Calculated properties

Be1 Cd3 S3 Te1 (R3m, rhombohedral)
functional: LC-ωPBE
remark: without LO-TO splitting
highest zone-center phonon frequency: 471 cm⁻¹

Mg1 P2 Rb4 (R-3m, rhombohedral), lattice parameters set to Rb<sub>4</sub>CdP<sub>2</sub> values
functional: HSE
remark: without LO-TO splitting
highest zone-center phonon frequency: 474 cm⁻¹

H2 O4 S1 (C2/c, monoclinic), P = 1.5 GPa
functional: rVV10
remark: without LO-TO splitting
highest zone-center phonon frequency: 3020 cm⁻¹

As1 Li1 O4 Zn1 (I-4, tetragonal)
functional: HSE
remark: without LO-TO splitting
highest zone-center phonon frequency: 841 cm⁻¹

Sr2Ca4TeSe5 (C2)
functional: GGA-PBEsol
remark: without LO-TO splitting
highest zone-center phonon frequency: 227 cm⁻¹

Ti2Zn (P63/mmc)
functional: HSE
remark: doubtful: a missing or small moment may come from starting with too little spin, or none; without LO-TO splitting
highest zone-center phonon frequency: 270 cm⁻¹

MgCd3Te3S (Cm)
functional: r²SCAN
remark: without LO-TO splitting
highest zone-center phonon frequency: 320 cm⁻¹

Al4 P4 S1 Zn1 (R3m, rhombohedral)
functional: r²SCAN
remark: without LO-TO splitting
highest zone-center phonon frequency: 483 cm⁻¹

Cd1 S1 Sn1 Te1 (Pmm2, orthorhombic), lattice parameters set to CdHgSTe values
functional: r²SCAN
remark: without LO-TO splitting
highest zone-center phonon frequency: 274 cm⁻¹

Ru2 V1 Zn1 (P4/mmm, tetragonal), P = 8 GPa
functional: r²SCAN
remark: without LO-TO splitting
highest zone-center phonon frequency: 285 cm⁻¹

Cl3 Cs2 Tl1 (Immm, orthorhombic), (001) in-plane biaxial strain of -0.75%
functional: r²SCAN
remark: without LO-TO splitting
highest zone-center phonon frequency: 132 cm⁻¹

TiIrCuAl6 (P4mm)
functional: PET-OMat-S (machine-learned potential)
remark: without LO-TO splitting
highest zone-center phonon frequency: 379 cm⁻¹

Al1 As3 In3 Sb1 (Pmm2, orthorhombic), lattice parameters set to In<sub>3</sub>AlSbP<sub>3</sub> values
functional: PET-OMAD-S (machine-learned potential)
remark: without LO-TO splitting
highest zone-center phonon frequency: 364 cm⁻¹

Ti3S4Se2 (P3m1)
functional: r2SCAN+rVV10
remark: without LO-TO splitting
highest zone-center phonon frequency: 387 cm⁻¹

Hg3 Pb1 S2 Te2 (R3m, rhombohedral)
functional: r²SCAN
remark: doubtful: differences from other cells or methods may come from unequal k-meshes, smearings or other settings; without LO-TO splitting
highest zone-center phonon frequency: 226 cm⁻¹

Co3 Ga1 Sc2 (R-3m, rhombohedral), +0.5% strain applied along the [1-100] axis
functional: PET-OMat-S (machine-learned potential)
remark: without LO-TO splitting
highest zone-center phonon frequency: 333 cm⁻¹

Cd4 Hg2 Se1 Te5 (P3m1, trigonal)
functional: GAM
remark: without LO-TO splitting
highest zone-center phonon frequency: 143 cm⁻¹

Ag1 F6 Na1 Sn2 (R3, rhombohedral)
functional: GGA-PBEsol
remark: without LO-TO splitting
highest zone-center phonon frequency: 417 cm⁻¹

Ag1 N2 P1 (I-42d, tetragonal)
functional: GGA-PBEsol
remark: without LO-TO splitting
highest zone-center phonon frequency: 1060 cm⁻¹

TaCoIr2 (I-4m2)
functional: HSE12s
remark: without LO-TO splitting
highest zone-center phonon frequency: 218 cm⁻¹

Mo4 Ti1 (R-3m, rhombohedral)
functional: HSE
remark: without LO-TO splitting
highest zone-center phonon frequency: 293 cm⁻¹

Cu2SnGeTe4 (Fmm2), on the lattice of Na2SnGeTe4
functional: r²SCAN
remark: without LO-TO splitting
highest zone-center phonon frequency: 178 cm⁻¹

Co2 P2 Y1 (I4/mmm, tetragonal)
functional: GGA-PBEsol
remark: without LO-TO splitting
highest zone-center phonon frequency: 397 cm⁻¹

Al3 Au2 Sr1 (P6/mmm, hexagonal)
functional: PET-OMAD-S (machine-learned potential)
remark: without LO-TO splitting
highest zone-center phonon frequency: 352 cm⁻¹

As2 Ga1 In4 P3 (R3m, rhombohedral), ε = +3% along [11-20], all other strain components zero
functional: GGA-PBEsol
remark: without LO-TO splitting
highest zone-center phonon frequency: 316 cm⁻¹

C2 Si1 Ti1 (R3m, rhombohedral)
functional: PET-OMat-S (machine-learned potential)
remark: without LO-TO splitting
highest zone-center phonon frequency: 733 cm⁻¹

In2Si2O7 (C2/m)
functional: GGA-PBEsol
remark: without LO-TO splitting
highest zone-center phonon frequency: 1123 cm⁻¹
experiment: highest zone-centre phonon = 1175 cm⁻¹ (infrared spectroscopy)

CuAu-type CuInS<sub>2</sub>
functional: GGA-PBEsol
remark: without LO-TO splitting
highest zone-center phonon frequency: 304 cm⁻¹
experiment: CuInS2 (I-42d): highest zone-centre phonon = 328 cm⁻¹ (infrared spectroscopy)

K4GaBr5 (I4), +1% biaxial strain in the (001) plane
functional: r²SCAN
remark: without LO-TO splitting
highest zone-center phonon frequency: 128 cm⁻¹

Mo1 P2 (C2/m, monoclinic)
functional: HSE
remark: without LO-TO splitting
highest zone-center phonon frequency: 511 cm⁻¹

rhombohedral BaTiO<sub>3</sub>
functional: r²SCAN
remark: without LO-TO splitting
highest zone-center phonon frequency: 524 cm⁻¹
experiment: highest zone-centre phonon = 522 cm⁻¹ (single crystal, Raman scattering)

NbVW2 (Fm-3m)
functional: DFT-LDA
remark: without LO-TO splitting
highest zone-center phonon frequency: 279 cm⁻¹